DFT-r2SCAN run on hexagonal Ir3 Si2 Th1 (space group P6/mmm, No. 191) finished: volumetric mass density = 14.48 g/cm3, energy above the convex hull of competing phases = 197 meV/atom, cohesive energy = 6.97 eV per atom, DOS at EF = 0.69 per eV per atom
r²SCAN+U run on monoclinic Co2 O5 P1 (space group C2/c, No. 15) finished: maximum on-site magnetic moment = 2.93 μB, μ0M = 0.00 T, energy gain of the FM state over the most stable alternative spin configuration = -116 meV per magnetic atom
DFT-r2SCAN run on monoclinic Ba1 O6 Ti1 Y2 (space group P2₁, No. 4) finished: E_form = -3.55 eV per atom
DFT-PBE run on tetragonal Co2 Np1 Si2 (space group I4/mmm, No. 139) finished: E_form = -0.53 eV per atom
DFT-r2SCAN run on AuTl2 (space group I4/mcm) finished: shear modulus μ = 8 GPa, elastic modulus = 22 GPa
PBE0 run on orthorhombic Be1 O4 P1 Rb1 (space group Pna2₁, No. 33) finished: calculated bandgap energy = 7.75 eV
r²SCANh run on tetragonal O4 Rh1 Sb1 (space group I4₁md, No. 109) finished: E_form = -1.34 eV per atom
r²SCAN+rVV10 run on orthorhombic Be1 Li2 O2 (space group Amm2, No. 38) finished: compression modulus = 96 GPa
DFT-HSE06 run on KBe4P3 (space group P4/mmm) finished: calculated min. direct gap = 1.65 eV
DFT-PBE run on orthorhombic F2 O3 Ti2 (space group Cmmm, No. 65), compare: mixture finished: volume per atom (PBE) = 13.05 Å^3/atom, PBE formation energy = -3.170 eV per atom
r²SCAN+rVV10 run on monoclinic Cu1 F2 Mn1 O1 (space group C2, No. 5) finished: volumetric mass density = 4.64 g/cm3, energy above the convex hull of competing phases = 109 meV/atom, cohesive energy = 4.40 eV per atom
DFT-r2SCAN run on tetragonal Ba2 Cu3 Gd1 O6 (space group P4/mmm, No. 123) finished: atomic volume = 14.8 Å^3/atom
DFT-PBE run on Sc2B3C5 (space group Pmc21) finished: E_form = -0.41 eV per atom
DFT-r2SCAN run on NiVN (space group P4/nmm) finished: volumetric mass density = 7.25 g/cm3, energy above the convex hull of competing phases = 202 meV/atom, cohesive energy = 5.41 eV per atom, DOS at EF = 0.62 per eV per atom
DFT-r2SCAN run on cubic O4 W1 Zn1 (space group F4̄3m, No. 216) finished: atomic volume = 25.7 Å^3/atom; vs expt.: O4 W1 Zn1 (P2/c): volume = 11.03 Å³/atom (diffraction)
DFT-r2SCAN run on monoclinic At17 Ca4 Gd3 (space group C2/m, No. 12) finished: E_form = -1.47 eV per atom